Calculated properties

We ran LDA on tetragonal Pb4SnS3Te2 (I4mm) (biaxial ε∥ = -1.5%, (001) plane) and found that its atomic volume is 27.3 Å3/atom.

We ran PBEsol on triclinic CaZrC4 (calcium zirconium carbide) (P-1) and found that its atomic volume is 12.7 Å3/atom.

When ilmenite-type LiNbO3 (R-3) is calculated with SevenNet-0 (machine-learned potential), the atomic volume is 11.7 Å3/atom. In experiments on it, the volume is 11.26 Å³/atom (diffraction).

We ran PBE on trigonal TiSi4C4Sn (P3m1) and found that its atomic volume is 13.4 Å3/atom.

We ran SevenNet-0 (machine-learned potential) on Nd2CuS4 (I4/mmm) and found that its atomic volume is 21.3 Å3/atom.

We ran PBE on cubic Cu (Fm-3m) and found that its atomic volume is 12.0 Å3/atom. Experimentally, Cu (Fm-3m) has a volume of 11.83 Å³/atom (diffraction).

We ran r2SCAN+D3(BJ) on orthorhombic TaMo3S8 (tantalum molybdenum sulfide) (Imm2) (biaxial ε∥ = +3%, (010) plane) and found that its atomic volume is 19.1 Å3/atom.

We ran PBE on Ag3Au5 (I4/mmm) (-1% biaxial strain in the (110) plane) and found that its atomic volume is 17.7 Å3/atom.